Q: What does HSE06@PBE give for tetragonal ordered Mg$_{0.5}$Zn$_{0.5}$O (space group P-4m2, tetragonal)?
A: The theoretical maximum bandgap in the neighbourhood of the Fermi energy is 3.871 eV and the theoretical ε(lowest unoccupied) − ε(highest occupied) is 3.871 eV.
Experimentally, Mg0.5Zn0.5O (alloy, P63mc) has a band gap of 4.5 eV (film).